First-principles data

Compound & Space group & Functional & Remark & Result & observed \\
\hline
Be₂LaH₇ & Cm & HSE06 & - & calculated smallest valence-to-conduction band separation at the same k-point 3.47 eV & - \\
Co₄YBaO₇ & Cm & r2SCAN+U & - & average volume per atom 13.6 Å^3/atom & Co4YBaO7 (P63mc): volume = 13.54 Å³/atom (diffraction) \\
ScCo₂TmO₆ & Pmn2₁ & PBE & - & volumetric mass density 7.22 g/cm³; energy relative to competing phases 43 meV/atom & - \\
PtCs₂F₆ & P-3m1 & r2SCAN+rVV10 & - & average volume per atom 17.9 Å^3/atom & - \\
FeNaPO₅ & P1 & HSE06 & - & calculated smallest valence-to-conduction band separation at the same k-point 3.13 eV; volumetric mass density 3.14 g/cm³ & - \\
Re6OsPd & P-6m2 & r²SCAN & - & magnetic moment per atom 0.00 Bohr magnetons per atom & - \\
Th2Au2InAl & P-4m2 & PBEsol, fully quasi-harmonic & - & PBEsol orientation-averaged coefficient of linear thermal expansion α at room temperature in the full quasiharmonic approximation 8.8 ppm/K & - \\
MnNiF₄ & P2 & r2SCAN+U & - & average volume per atom 12.0 Å^3/atom & - \\
LiCo2H2 & P-3m1 & PBEsol & - & formation energy from the elements -0.13 eV per atom & - \\
ThOSe & P4/nmm & r²SCAN & - & calculated band gap 1.23 eV & band gap = 1.65 eV (single crystal, single-crystal optical absorption) \\
MnLa₂PbO₆ & R3 & r2SCAN+U & - & average volume per atom 14.4 Å^3/atom & - \\
CrSiP₂N₆ & Cm & r²SCAN & - & volumetric mass density 4.24 g/cm³; energy relative to competing phases 117 meV/atom; atomisation energy per atom 4.95 eV per atom; N(E_F) 0.03 per eV per atom & - \\
D022 NbPd3 & I4/mmm & r²SCAN & - & formation energy from the elements -0.44 eV per atom & - \\
Li3N & Fm-3m & HSE06 & - & magnetic moment per atom 0.00 Bohr magnetons per atom & - \\
Cu₂TlIBr₂ & Cmcm & HSE06 & - & calculated smallest valence-to-conduction band separation at the same k-point 3.28 eV & - \\
FeNa₃O₄ & I-42m & r2SCAN+U & - & average volume per atom 14.6 Å^3/atom & - \\
VCaCs₂F₆ & Fm-3m & r²SCAN & - & volumetric mass density 4.63 g/cm³; energy relative to competing phases -9 meV/atom; atomisation energy per atom 4.75 eV per atom & - \\
ZnMnLiAs₂ & I-4 & r²SCAN & - & magnetic moment per atom 0.80 Bohr magnetons per atom & - \\
Ni₃S₂ & P-42₁m & r²SCAN & the magnetic order is undecided & site magnetic moment (max.) 0.19 Bohr magnetons; saturation magnetic polarisation J_s 0.05 T; Fermi-level spin polarization magnitude 8 %; FM stabilisation energy against the most favourable competing order 1 meV per magnetic atom & - \\
LiF & P-6m2 & r²SCAN & - & formation energy from the elements -3.15 eV per atom & LiF (Fm-3m): formation enthalpy = -616.9 kJ/mol (298 K, NIST-JANAF thermochemical tables) \\
LiBF4 & P3121 & PBE & - & volumetric mass density 1.88 g/cm³; energy relative to competing phases -85 meV/atom; atomisation energy per atom 5.06 eV per atom & density = 1.967 g/cm³ \\
infinite-layer FeSrO₂ & - & r²SCAN & - & shear modulus 68 GPa; tensile modulus 172 GPa & - \\
BiGa₅Ba₅ & P-6m2 & r²SCAN & - & volumetric mass density 5.97 g/cm³; energy relative to competing phases 16 meV/atom; atomisation energy per atom 3.10 eV per atom; N(E_F) 0.23 per eV per atom & - \\
Ni₄YSi₂ & I4/mcm & r²SCAN & - & average volume per atom 13.2 Å^3/atom & - \\